* Mo4S4Se3Te (space group P3m1): PBE+D3(BJ) (remark: doubtful: the gap is so narrow that the bands may be inverted) hole effective mass (harmonic mean over directions) 2.151 m_e
* AgAl (space group P-6m2), +2.4% biaxial strain in the (0001) plane, other dimensions held: PET-MAD-S 1.6 (machine-learned potential) lowest zone-centre optic mode frequency (negative when imaginary) 115.2 cm⁻¹
* Li3Zn (space group Fm-3m): DFT (r2SCAN) DOS near EF (about ±0.2 eV) 0.418 states/eV per atom, mean Fermi velocity ⟨vF⟩ 8.085 10⁵ m/s
* Cu2AlGaO4 (space group P-3m1), -2% biaxial strain in the (0001) plane: TPSS effective mass of electrons 0.53 m_e
* Mn3SnN (space group R-3m), +2.4% biaxial strain in the (0001) plane, other dimensions held: DFT (LDA) net spin moment 0.00 μ_B/atom; vs experimental value: unstrained Mn3SnN (perovskite, Pm-3m): saturation moment per atom = 0.396 μB (ferromagnetic, per Mn atom)
* ZrNbTi2Si4 (space group Pmmm), at 2.5 GPa: DFT (r2SCAN) V/N 15.4 Å^3/atom
* GaIn3N4 (space group Pm), +2% biaxial strain in the (001) plane, other dimensions held: GFN1-xTB (tight binding) energy relative to the unstrained structure 7.345 meV atom⁻¹, average in-plane normal stress (+ tensile, − compressive) 3.478 GPa
* lanthanum aluminum oxide (space group R3): DFT (PBEsol) ΔEf -3.09 eV atom⁻¹; vs experimental value: La2Al2O6 (R-3c): formation enthalpy = -3588 kJ/mol, or -3.7185 eV/atom (298 K)
* w-boron nitride, +3% biaxial strain in the (0001) plane, other dimensions held: DFT (PBEsol) ε(0) 7.1; vs experimental value: unstrained BN (hexagonal, P63/mmc): static permittivity = 4 (ceramic, 298 K, at 1 MHz)
* LiC (space group Immm), +3% uniaxial strain along [001], other dimensions held: DFT (PBE) energy relative to the unstrained structure 1.997 meV atom⁻¹, uniaxial stress (tension positive) 2.470 GPa
* Ru2B3 (space group P6_3/mmc), -1% biaxial strain in the (0001) plane: DFT (PBEsol) cell parameter a 2.863 Å, unit cell dimension c 12.80 Å, calculated density 8.575 g cm⁻³, avg. NN distance rNN 2.032 Å, minimum distance from B to its nearest neighbors 1.827 Å, maximum first-shell B–neighbour separation r_max 2.171 Å; vs experimental value: unstrained Ru2B3 (P63/mmc): a = 2.905, c = 12.816 Å (neutron powder diffraction); unstrained Ru2B3 (hexagonal, P63/mmc): density = 8.32 g/cm³ (theoretical density from lattice)
* Ga4As3P (space group P-43m): SevenNet-l3i5 (machine-learned potential) V/N 22.9 Å^3/atom